Calculated properties

formula	space group	system	lab value	method	remark	highest Γ-point phonon frequency [1/cm]
AgZnSO4F	C2/c, monoclinic	-	-	r2SCAN meta-GGA	without LO-TO splitting	1104
ZrGeO4	I41/amd, tetragonal	+1% biaxial strain in the (001) plane	unstrained ZrGeO4 (I41/a): highest zone-centre phonon 802 cm⁻¹ (powder, Raman spectroscopy)	DFT (PBEsol)	without LO-TO splitting	866
Rb2K3AuO2Te	Pmm2, orthorhombic	on the lattice of Rb2K3AgO2Te	-	r2SCAN meta-GGA	without LO-TO splitting	583
LiCd2AlSe4	I-4, tetragonal	at 2 GPa	-	r2SCAN meta-GGA	without LO-TO splitting	395